- LaCo4Al3 in R-3m: optB88-vdW average DOS within approximately ±0.2 eV of the Fermi level 0.743 states/eV per atom
- ordered Sn0.5Ge0.5 in P-6m2, hexagonal: PET-OMat-S (machine-learned potential) average volume per atom 30 Å3/atom
- yttrium hafnium antimonide (YHfSb) in I4/mmm, tetragonal: GAM average DOS within approximately ±0.4 eV of the Fermi level 0.875 states/eV per atom
- TiAu4Ag in C2/m, on the lattice of HfAu4Ag: PBEsol+DMFT largest screened d-shell local moment in the paramagnetic phase 0.384 μB, largest instantaneous d-shell magnetic moment 1.674 μB, m*/m_band 1.226
- Cu2HgSiSeTe3 in Cm, -2.4% uniaxial strain along [100]: r2SCAN meta-GGA ΔE vs. the undeformed cell 2.984 meV per atom, σ_uniaxial (tensile > 0) -1.511 GPa
- NiAs-type IrSn in P63/mmc: SOGGA average DOS within approximately ±0.2 eV of the Fermi level 0.390 states/eV per atom, average Fermi velocity 7.835 10⁵ m/s
- NiPtCu8 in P4/m, +1.6% biaxial strain in the (001) plane: EAM (force field) ΔE vs. the undeformed cell 2.409 meV per atom, average in-plane normal stress (+ tensile, − compressive) 1.946 GPa
- rubidium sodium tantalum selenide (RbNa2TaSe4) in I-42m, tetragonal, 2 GPa: HSE06 hybrid DFT theoretical Eg^dir 2.867 eV
- intermetallic TaPd2Ni in P4/mmm, tetragonal, biaxially strained by -1.2% in the (001) plane: DFT (PBEsol) net magnetic moment μ 0.1 μ_B/atom
- intermetallic NiCo3 in Pm-3m, cubic: DFT-LDA average volume per atom 10 Å3/atom
- intermetallic MgRuAl in Pmmm, orthorhombic: HSE06 hybrid DFT net magnetic moment μ 0.1 μ_B/atom
- MgHgCd2Te4 in Cm: HSE06 hybrid DFT E_f -0.6 eV/atom
- strontium gallium silicide (SrGa3Si) in I4mm, tetragonal: HISS lowest zone-centre optic mode frequency (negative when imaginary) 92.07 cm^-1
- ordered LiIn0.5Al0.5Se0.5S1.5 in P1, triclinic, +1.6% (001) biaxial strain, out-of-plane dimension fixed: M08-HX theoretical electronic band gap 5.9 eV
- Sn3GeS2Se6 in P3m1, +1.6% biaxial strain in the (0001) plane: rVV10 lowest zone-centre optic mode frequency (negative when imaginary) 16.70 cm^-1
- strontium scandium oxide (Sr2Sc2O5) in C2/m, monoclinic: GW (G₀W₀@r²SCAN) theoretical electronic band gap 5.4 eV
- indium aluminum nitride (In5AlN6) in Pmm2, orthorhombic: DFT (PBEsol) lowest zone-centre optic mode frequency (negative when imaginary) 65.93 cm^-1
- intermetallic InZn in Pmmn, orthorhombic: r2SCAN meta-GGA (remark: doubtful: it relaxed to a cell whose proportions differ from the given one's by over 8%) theoretical electronic band gap 0.0 eV
- titanium germanide (TiGe) in P6_3/mmc, hexagonal: HISS lowest zone-centre optic mode frequency (negative when imaginary) 168.1 cm^-1
- LiAlSe2 in I-42d: SOGGA average high-frequency dielectric constant 5.124, orientationally averaged refractive index in the long-wavelength limit 2.264, optical birefringence (extraordinary minus ordinary) 0.057
- ordered Rb0.5Na0.5HCl2 in I422, tetragonal: r2SCAN meta-GGA E_f -1.3 eV/atom
- Rb2AsOF5 in I4mm, tetragonal, +1% (110) biaxial strain, out-of-plane dimension fixed: DFT (PBEsol) (remark: without LO-TO splitting) maximum zone-center phonon frequency (no LO-TO splitting) 843 cm^-1
- GaAl2BAs4 in R3m: WC theoretical electronic band gap 0.3 eV
- W4ZnGeC2 in P-6m2: DFT-LDA E_f 0.1 eV/atom
- Sc3RuAg2 in P4/mmm, +1% uniaxial strain along [001]: r2SCAN meta-GGA average DOS within approximately ±0.2 eV of the Fermi level 0.624 states/eV per atom, ΔE vs. the undeformed cell 0.590 meV per atom, σ_uniaxial (tensile > 0) 0.933 GPa
- SnSi4O9 in C2, monoclinic: r²SCAN+rVV10 average volume per atom 11 Å3/atom
- ordered Ta1.5Nb0.5VN3 in P-6, hexagonal: PET-OMAD-S (machine-learned potential) E_f -1.2 eV/atom
- MgZn3Se2Te2 in P3m1, at 2 GPa: PET-OMat-S+D3(BJ) (machine-learned potential) average volume per atom 25 Å3/atom
- pyrochlore V2Lu2O7 in Fd-3m, cubic: revTPSS average DOS within approximately ±0.4 eV of the Fermi level 0.302 states/eV per atom, spin polarization P close to the Fermi level 99.31 %, maximum atom-resolved spin moment 0.982 μB; vs measured: ordered moment = 0.95 μB (powder, for V, 5 K, SQUID saturation moment per V)
- LiLuSTe in R-3m, rhombohedral: DFT (PBEsol) (remark: without LO-TO splitting) maximum zone-center phonon frequency (no LO-TO splitting) 318 cm^-1
- intermetallic LaRhNiZn in R3m, rhombohedral: r2SCAN meta-GGA E_f -0.5 eV/atom
- AsSb3STe5 in R3m, rhombohedral: optB88-vdW theoretical electronic band gap 0.3 eV